1. Mg3CdO4 (Pm-3m), -1% biaxial strain in the (110) plane: HSE06 theoretical smallest direct gap 4.791 eV
2. Pb2SnTiO6 (R3m): PBE theoretical smallest direct gap 2.573 eV
3. BaAg₂SnSe₄ (I222), uniaxial strain ε = -3% along [001]: PBE0 theoretical smallest direct gap 1.698 eV
4. AlB7N8 (Cmm2), -0.5% uniaxial strain along [100]: PBE+D3(BJ) theoretical smallest direct gap 4.017 eV
5. MgCdTe2 (P-4m2), +2.4% uniaxial strain along [001]: PBE0@PBE theoretical smallest direct gap 2.897 eV
6. rock-salt zinc oxide (Fm3̄m): GW (G₀W₀@PBE) theoretical smallest direct gap 2.969 eV; vs lab value: ZnO (P63mc): band gap 3.2 eV (300 K)
7. In₂CrO₆ (P3̄1m), uniaxial strain ε = +3% along [0001]: PBEsol0 theoretical smallest direct gap 2.312 eV
8. LaBiLu₂O₆ (P3̄m1): r2SCAN theoretical smallest direct gap 2.281 eV
9. HgMgSeTe (Pmm2): PBE0 theoretical smallest direct gap 1.763 eV
10. NaLiMg₂F₆ (Amm2), (100) plane strained biaxially by +1%: HSE06@PBE theoretical smallest direct gap 9.312 eV
11. RbAgS (P4/nmm), on the lattice of RbNaS: HSE06+D3(BJ) theoretical smallest direct gap 1.695 eV
12. GaAl₂N₃ (C222), (100) plane strained biaxially by +3%: LDA theoretical smallest direct gap 2.949 eV; vs lab value: GaAl2N3 (alloy, P63mc): band gap 4.87 eV (film, optical transmittance and reflectance)
13. NaBiSn2O6 (P4mm): HSE06 theoretical smallest direct gap 3.262 eV
14. Bi2O2S (I4/mmm), on the lattice of Bi2O2Se: HSE06+D3(BJ) theoretical smallest direct gap 2.311 eV
15. germanium-III: PBEsol theoretical smallest direct gap 0.446 eV
16. Sr₂OTe (R3̄m): LDA theoretical smallest direct gap 1.025 eV
17. Ti₅Pt₅Ge₃Si₂ (R3m), (0001) plane strained biaxially by +1.2%: PBEsol theoretical smallest direct gap 1.223 eV
18. GaAlAsSb (R3m), +2% (0001) biaxial strain, out-of-plane dimension fixed: HSE06@PBE theoretical smallest direct gap 0.631 eV
19. WSe2, sheet: HSE06@PBE theoretical smallest direct gap 2.214 eV
20. Mo2Se3Te (P3m1), -1.2% biaxial strain in the (0001) plane: HSE06@PBE theoretical smallest direct gap 1.727 eV; vs lab value: Mo2Se3Te (alloy, P63/mmc): optical gap 1.42 eV (1 layer, photoluminescence peak)
21. TlSe-type InGaSe2 (I4/mcm), +1.5% biaxial strain in the (110) plane, other dimensions held: HSE06 theoretical smallest direct gap 0.430 eV
22. Sb₃As₅O₁₂ (P1): HSE06@PBE theoretical smallest direct gap 4.484 eV
23. hexagonal germanium dioxide, under 4.5 GPa: HSE06@PBE theoretical smallest direct gap 5.428 eV; vs lab value: GeO2 (hexagonal, quartz type, P3121) at ambient pressure: band gap 6.6 eV
24. rhombohedral perovskite BiAlO₃: HSEsol theoretical smallest direct gap 4.200 eV